DFT results

[GGA-PBEsol] AlCdS4Sb (I-4): density = 3.761 g/cm³, mean distance to the nearest neighbour = 2.362 Å, lattice constant a = 5.478 Å, lattice constant c = 11.46 Å, mean distance from the Al site to its 4 nearest neighbours = 2.269 Å
[GGA-PBEsol] tetragonal GeO2: density = 6.144 g/cm³, mean distance to the nearest neighbour = 1.884 Å, lattice constant a = 4.428 Å, lattice constant c = 2.884 Å, mean distance from the Ge site to its 6 nearest neighbours = 1.896 Å; vs expt.: density = 6.279 g/cm³ (rutile structure, 298 K), a = 4.396 Å (298 K, X-ray powder diffraction)
[GGA-PBE] Ga2LiRu (Fm-3m): density = 7.358 g/cm³, mean distance to the nearest neighbour = 2.627 Å, lattice constant a = 6.068 Å, mean distance from the Ga site to its 8 nearest neighbours = 2.627 Å; vs expt.: a = 6.077 Å (diffraction)
[GGA-PBE] AsGaIn2Sb2 (P3m1): density = 5.337 g/cm³, mean distance to the nearest neighbour = 2.696 Å, lattice constant a = 4.489 Å, lattice constant c = 11.01 Å, mean distance from the In site to its 4 nearest neighbours = 2.768 Å
[r²SCAN] C14 TiCr2 (P63/mmc): density = 6.347 g/cm³, mean distance to the nearest neighbour = 2.519 Å, lattice constant a = 4.855 Å, lattice constant c = 7.785 Å, mean distance from the Ti site to its 16 nearest neighbours = 2.859 Å; vs expt.: a = 4.942, c = 7.992 Å (powder XRD)
[GGA-PBEsol] Nb2TiMoS8 (Cm): density = 3.869 g/cm³, mean distance to the nearest neighbour = 2.318 Å, lattice constant a = 14.44 Å, lattice constant b = 4.791 Å, lattice constant c = 7.746 Å, β of the conventional cell = 110.2 °
[GGA-PBEsol] double perovskite O6Sr2TeZn (I4/m): density = 6.142 g/cm³, mean distance to the nearest neighbour = 2.080 Å, lattice constant a = 5.560 Å, lattice constant c = 8.118 Å, mean distance from the Zn site to its 4 nearest neighbours = 2.062 Å
[GGA-PBEsol] GeMgNa2O4 (Pmm2): density = 4.126 g/cm³, mean distance to the nearest neighbour = 2.023 Å, lattice constant a = 2.920 Å, lattice constant b = 4.220 Å, lattice constant c = 6.758 Å, mean distance from the Mg site to its 6 nearest neighbours = 2.095 Å